HoCoB5O10 (P21/c): theory against experiment

### Volume
| source | value | notes |
|---|---|---|
| r2SCAN+U | 8.85 Å³/atom | calculated |
| lab | 8.87 Å³/atom | diffraction |